* Mo2Rh2Cu in I4mm, #107: SevenNet-0 (machine-learned potential) c44 70.94 GPa
* rhombohedral germanium telluride, +2% biaxial strain parallel to (0001): PBEsol lattice parameter a 4.239 Å, unit cell dimension c 10.24 Å, theoretical density 6.261 g/cm3, average nearest-neighbour interatomic distance 2.861 Å, shortest Te nearest-neighbour distance 2.861 Å, d_max from Te to its first coordination shell 3.117 Å [expt.: unstrained GeTe (R3m): a = 4.162, c = 10.672 Å (polycrystal, 295 K, XRD), density 6.19 g/cm³ (298 K)]
* AuCuIn2Sn6 in C2, #5: PBE+rVV10L (remark: doubtful: it includes the strain energy of another functional's geometry) ΔHf -0.06 eV atom⁻¹
* FeIr2NbO8 in Imm2: PBEsol ΔHf -1.49 eV atom⁻¹
* Hf2ZrGeSi2N8 in C2, #5, uniaxial strain ∥ [010]: +2%, transverse dimensions constant: PBEsol E(ε) − E(0) 3.902 meV per atom, stress along the uniaxial loading direction (positive for tension) 5.426 GPa
* CsLiMoO4 in F-43m: PBEsol computed minimum direct band gap 4.629 eV [expt.: optical gap 4.2 eV (single crystal, optical absorption edge)]
* MnP-type nickel monosilicide in Pnma, #62, 20 GPa: PET-OMAD-S (machine-learned potential) (remark: without LO-TO splitting) maximum zone-center phonon frequency (no LO-TO splitting) 455 cm⁻¹ [expt.: NiSi (Pnma): highest zone-centre phonon 398 cm⁻¹ (film, Raman scattering at room temperature)]
* ScInN2 in Pm: PBE CBM effective mass 0.37 m_e
* InMo3 in Fm-3m, #225: LDA (remark: doubtful: it includes the strain energy of another functional's geometry) ΔHf 0.37 eV atom⁻¹
* Al5Ga3N8 in P-4, #81, under biaxial strain of -3.6% in the (100) plane, other dimensions fixed: PBE+D4 E(ε) − E(0) 40.24 meV per atom, direction-averaged in-plane stress σip (positive for tension) -17.87 GPa
* Gd2AuAs4 in P-4m2, #115: PBEsol atomic volume 21.4 A^3/atom
* EuGe2-type CaSi2 in P-3m1: PBE (remark: doubtful) avg. Fermi velocity vF 6.350 10⁵ m/s
* TiCrSn in Pnma, #62: PBE largest atomic spin magnetic moment 0.150 μ_B
* Mo4S6TeSe, sheet, ε_biax = +1.5% in plane: PBEsol computed minimum direct band gap 1.499 eV
* Sc2Pt8GaSb in R3m, #160, 3 GPa: PBEsol atomic volume 17.1 A^3/atom
* Ti2HgCd in Fm-3m: AM05 computed band gap Eg 0.00 eV
* La4MgOS6 in P6_3mc, #186, uniaxially strained by +2% along [0001]: PBE (remark: doubtful: the k-points may have missed a band edge, or a crossing of bands) CBM effective mass 3.06 m_e
* Li2CuS2 in P-4m2, #115, ordering with P-4m2 symmetry, 33% of pairs unlike: vdW-DF2 (remark: doubtful) electronic DOS in a window of about ±0.4 eV centered on the Fermi energy 0.657 states/eV per atom
* C15 HfCo2, uniaxial strain ∥ [001]: +3%, transverse dimensions constant: PET-OMat-S (machine-learned potential) E(ε) − E(0) 8.603 meV per atom, stress along the uniaxial loading direction (positive for tension) 6.522 GPa
* Be2YN2Cl in P-6m2, #187, +0.8% biaxial strain parallel to (0001): PBE computed minimum direct band gap 1.776 eV
* Si3GeSn2 in Imm2, #44, uniaxially strained by +1% along [010]: PBEsol d_max from Si to its first coordination shell 2.585 Å, average lateral strain -0.233 %
* HfZrGe2O8 in I-4, #82: r2SCAN CBM effective mass 0.92 m_e
* Ge2SbGaTe5 in P3m1, #156: rev-vdW-DF2 atomic volume 28.4 A^3/atom
* Mo4S3Se5 in P3m1, #156, ordering with P3m1 symmetry, 15% of pairs unlike: LDA (remark: doubtful: it includes the strain energy of another functional's geometry) ΔHf -0.85 eV atom⁻¹